Calculated properties

When HfTa2C3 (#164) is calculated with PBEsol+SOC, the computed band gap is 0.00 eV.
When ZrSiSe4 (#115) (under an applied pressure of 0.5 GPa) is calculated with GGA-PBE, the computed band gap is 0.00 eV.
When GeSiO4 (#5) is calculated with LDA, the computed band gap is 3.87 eV.
We ran HSE06@PBE on a sheet of ZrS2 (on the lattice of ZrSe2) and found that its computed band gap is 1.99 eV.
In experiments on Al0.25Ga0.25In0.5P (alloy, F-43m), the band gap is 2.25 eV (disordered alloy, at direct-indirect crossover composition). We ran HSE06@PBE on In2GaAlP4 (Cm) and found that its computed band gap is 1.97 eV.
In experiments on unstrained Al5C3N (alloy, P63/mmc), the band gap is 2.2 eV. When Al5C3N (#194) (-2% uniaxial strain parallel to [0001]) is calculated with PBE0@PBE, the computed band gap is 3.08 eV.
We ran r²SCAN on Nb2TiC3 (#71) and found that its computed band gap is 0.00 eV.
In the lab, BaTiO3 (P4mm) shows a band gap of 3.2 eV (undoped). We ran HSE on orthorhombic BaTiO3 ((100) plane strained biaxially by -1.2%) and found that its computed band gap is 3.70 eV.
We ran HSE06@PBE on SnAs2O7 (P21/c) and found that its computed band gap is 3.83 eV.
We ran GGA-PBE on GeCO4 (#216) (remark: doubtful) and found that its computed band gap is 2.82 eV.
We ran HSE06@PBE on LiH4GaO4 (P2/m) and found that its computed band gap is 5.09 eV.
When Ga2AlAs3 (#44) (+1.6% uniaxial strain parallel to [010]) is calculated with GGA-PBE, the computed band gap is 0.58 eV.
When TiGe2O6 (C2) is calculated with HSE, the computed band gap is 6.00 eV.
As measured, MgNb2O6 (Pbcn) has an optical gap of 4.2 eV (single crystal, 15 K, optical absorption edge). We ran HSE06@PBE on MgNb2O6 (#136) and found that its computed band gap is 4.06 eV.
When Lu4Ti3O12 (#148) ((0001) plane strained biaxially by -3%) is calculated with PBE0, the computed band gap is 5.52 eV.
When Li2PNO2 (Cmc21) is calculated with r²SCAN, the computed band gap is 6.53 eV.